Computed values

According to r2SCAN+rVV10, cubic Se4Tl3V in I-43m has an atomic volume of 28.9 Å3/atom.
At the r2SCAN, for the best-conducting or the mean polarisation level, hexagonal Al2Hf6Ni in P-62m (remark: above a zero of ε1 at 1.72 eV that is too damped to count) shows an energy ħω_pl of the lowest plasma resonance (highest-conductivity or mean polarisation) of 16.66 eV.
At the rev-vdW-DF2 level, MgGa2SnN4 in I-42m shows a total magnetic moment per atom of 0.00 μ_B/atom.
At the r2SCAN+rVV10 level, rhombohedral ordered Cd0.2Zn0.8S in R3m shows a computed VBM–CBM gap of 2.07 eV. In the lab, Cd0.2Zn0.8S (alloy, F-43m) shows a band gap of 3.25 eV (film, 190 nm, optical absorption).
According to r2SCAN+rVV10, SrCu2GeSe4 in Ama2 has a r2SCAN-BTE κl ∥ a at 300 K of 1.61 W/(m·K), a lattice thermal cond. κ_latt ∥ b (T = 300 K, r2SCAN, Boltzmann eq.) of 1.12 W/(m·K), a κph ∥ c (300 K, BTE, r2SCAN) of 1.72 W/(m·K), a thermal-conductivity-weighted median phonon mean free path at 300 K from r2SCAN BTE calculations of 35.4 nm, a r2SCAN-BTE orientationally averaged lattice thermal conductivity at 300 K in the isotopically pure limit of 1.49 W/(m·K) and a r2SCAN BTE 4ph share of heat-carrying phonon scattering at T = 300 K of 7.0 %.
At the r2SCAN level, RbCa2Nb3O10 in P4/mmm (remark: without LO-TO splitting) shows a highest optical phonon frequency at Γ of 938 1/cm.
According to r2SCAN+U, orthorhombic Mg2O3V in Immm has a shear modulus G of 126 GPa and a Young's modulus (Y) of 305 GPa.
According to r2SCAN, the (11-21) surface of CaCu3Ga2 in P6/mmm has a work function Φ of 3.78 eV.